Computed values

Formula & Symmetry & System & Functional & Remark & Result & experiment \\
\hline
tetragonal YPt$_2$Li & I4/mmm & in the unit cell of YPt$_2$Cu & GGA-PBEsol & - & resistivity times mean free path, ρλ (in the basal plane) 10.76 10⁻¹⁶ Ω m²; resistivity times mean free path, ρλ (along c) 9.816 10⁻¹⁶ Ω m² & - \\
tetragonal Cu$_3$Ga$_2$Al & P4/mmm & in the unit cell of Ni$_3$Ga$_2$Al & r²SCAN & - & density of states within about 0.2 eV of the Fermi level 0.307 states/eV per atom; Drude plasma energy (mean over directions) 7.431 eV; Drude plasma energy (in the basal plane) 7.594 eV; Drude plasma energy (along c) 7.094 eV; resistivity times mean free path, ρλ (mean over directions) 8.567 10⁻¹⁶ Ω m²; resistivity times mean free path, ρλ (in the basal plane) 8.386 10⁻¹⁶ Ω m² & - \\
monoclinic La$_6$As$_2$Se$_3$S & C2 & - & HSE06 & - & volume 28.1 Å³/atom & - \\
rhombohedral ScGaN$_2$ & R$\bar{3}$m & +2.4% uniaxial strain parallel to [11$\bar{2}$0] & optB86b-vdW & - & volume 10.6 Å³/atom & - \\
tetragonal FeCu$_2$In$_4$ & I4/mmm & - & PBEsol+SOC & not the ground state & net magnetic moment 0.23 μB/atom & - \\
rhombohedral LaAlO3 & R-3c & +1.5% shear strain between [1-100] and [11-20] & GGA-PBEsol & without LO-TO splitting & highest zone-center phonon frequency 751 cm-1 & - \\
tetragonal Sc$_2$RuNi & P4/mmm & - & SevenNet-0 (machine-learned potential) & - & volume 16.4 Å³/atom & - \\
rhombohedral Al$_2$PSb & R3m & pressurized to 2 GPa & GGA-PBEsol & - & lowest optical phonon at the zone centre (negative if imaginary) 64.64 cm⁻¹; mean lattice thermal conductivity at 300 K 28.77 W/(m K); lattice thermal conductivity across the c axis at 300 K 31.33 W/(m K); lattice thermal conductivity along the c axis at 300 K 23.66 W/(m K); mean lattice thermal conductivity at 300 K with a single isotope of each element 29.21 W/(m K) & - \\
orthorhombic LiRhF$_4$ & Cmmm & - & r²SCAN & - & volume 11.1 Å³/atom & - \\
Cs4IF3 & Pm-3m & - & GGA-PBEsol & - & mean electronic relative permittivity 2.413; long-wavelength refractive index (mean over directions) 1.553; birefringence (extraordinary less ordinary index) 0.000 & - \\
fluorite thorium oxide & - & pressurized to 9 GPa & PET-MAD-S 1.6 (machine-learned potential) & - & volume 14.0 Å³/atom & ThO2 (Fm-3m) at ambient pressure: volume = 14.63 Å³/atom (diffraction) \\
rhombohedral La$_2$O$_3$ (lanthanum(III) oxide) & R$\bar{3}$c & - & r²SCAN & - & density 6.138 g/cm³; mean distance to the nearest neighbour 2.401 Å; lattice constant a 6.251 Å; lattice constant c 15.63 Å; shortest distance from La to another atom 2.401 Å & La2O3 (P-3m1): density = 6.51 g/cm³ (approximate) \\
2H-stannic sulfide & - & - & rev-vdW-DF2 & without LO-TO splitting & highest zone-center phonon frequency 328 cm-1 & highest zone-centre phonon = 339 cm⁻¹ (single crystal, room-temperature far-infrared reflectivity) \\
Ta2TiMo9 & Immm & - & EAM (force field) & - & transverse speed of sound in a polycrystal 3.112 km/s; elastic Debye temperature 410.4 K & - \\
tetragonal La$_3$ZnIn$_2$ & P4/mmm & - & GGA-PBEsol & - & lattice constant a 3.754 Å; lattice constant c 11.90 Å; density 7.045 g/cm³; mean distance to the nearest neighbour 3.282 Å & - \\
trigonal TiSn$_2$S$_3$Se$_3$ & P3m1 & - & HSE06+D3(BJ) & - & calculated band gap 1.01 eV & - \\
tetragonal MgZn$_4$S$_5$ & I$\bar{4}$m2 & - & r²SCAN & - & lowest optical phonon at the zone centre (negative if imaginary) 64.05 cm⁻¹; mean electronic relative permittivity 5.047; long-wavelength refractive index (mean over directions) 2.247; birefringence (extraordinary less ordinary index) -0.024 & - \\
Ti5Te & Cmmm & at 16 GPa & GGA-PBEsol & - & lattice constant a 4.234 Å; lattice constant b 12.31 Å; lattice constant c 3.515 Å; density 6.648 g/cm³; mean distance to the nearest neighbour 2.664 Å; shortest distance from Ti to its first shell of neighbours 2.638 Å & - \\
tetragonal RhZn$_2$In & I$\bar{4}$m2 & - & r²SCAN & - & lattice constant a 3.859 Å; lattice constant c 8.227 Å; density 9.445 g/cm³; mean distance to the nearest neighbour 2.729 Å & - \\
Ca2MoCuN2 & Pmmm & - & MS1 & doubtful: it includes the strain energy of another functional's geometry & formation energy -0.20 eV/atom & - \\
triclinic Ba$_4$Ra$_2$As$_3$I$_3$ & P$\bar{1}$ & - & GGA-PBEsol & doubtful & hole mass (harmonic mean over directions) 1.290 m_e & - \\
tetragonal Co$_3$NiSi$_2$ & P$\bar{4}$m2 & - & vdW-DF3-opt1 & - & density of states within about 0.4 eV of the Fermi level 1.077 states/eV per atom & - \\
rhombohedral PtAuAg$_2$ & R3m & - & MACE-MPA-0 (machine-learned potential) & - & elastic constant C44 26.17 GPa; Poisson's ratio (Hill average) 0.371; longitudinal speed of sound in a polycrystal 3.465 km/s; transverse speed of sound in a polycrystal 1.567 km/s; elastic Debye temperature 204.0 K & - \\
orthorhombic Ba$_2$AlSi$_3$ & Imm2 & in the unit cell of Ca$_2$AlSi$_3$ & MS2 & - & calculated band gap 0.00 eV & - \\